DFT results

Q: What does r²SCAN give for tetragonal iridium oxide (IrO2) (P42/mnm) (-2% [110] uniaxial strain) (remark: without LO-TO splitting)?
A: The highest phonon wavenumber at q = 0 (without LO–TO splitting) is 799 cm-1.
In experiments on unstrained IrO2 (rutile, P42/mnm), the highest zone-centre phonon is 752 cm⁻¹ (A1g, highest of Raman-active modes only, Raman scattering).

Q: What does HSE give for tetragonal CuKO (I4/mmm)?
A: The theoretical lowest direct bandgap is 2.984 eV.

Q: What does GGA-PBEsol give for monoclinic SnGe4Si (C2)?
A: The a-axis lattice constant is 8.490 Å, the lattice parameter b is 8.506 Å, the lattice parameter c is 7.133 Å, the D_calc is 5.639 g/cc, the nearest-neighbor distance averaged over all atoms is 2.478 Å and the β angle of the conventional unit cell is 90.24 °.

Q: What does DFT-LDA give for rhombohedral perovskite barium titanate?
A: The atomic volume is 12.4 A^3/atom.
Experimentally, it has a volume of 12.83 Å³/atom (diffraction).

Task: estimate the PBE+D3(BJ) result for Cu2CdSnO4 (P-3m1).
Answer: atomic volume 12.9 A^3/atom

Q: What does PET-OMat-S (machine-learned potential) give for BaAl2 (Fd-3m)?
A: The longitudinal sound velocity vl (polycrystalline) is 4.793 km s⁻¹, the transverse acoustic velocity vT in polycrystalline form is 3.049 km s⁻¹ and the Debye temperature from elastic wave velocities is 337.1 K.

Q: What does PET-OMAD-S (machine-learned potential) give for wurtzite zinc oxide (-1.5% isotropic strain within the (11-20) plane)?
A: The E_strain is 2.934 meV atom⁻¹ and the average in-plane stress (tensile positive) is -2.546 GPa.

Task: estimate the PET-MAD-S 1.6 (machine-learned potential) result for B2 LuAu (Pm-3m).
Answer: longitudinal sound velocity vl (polycrystalline) 3.060 km s⁻¹, transverse acoustic velocity vT in polycrystalline form 1.455 km s⁻¹ and Debye temperature from elastic wave velocities 175.7 K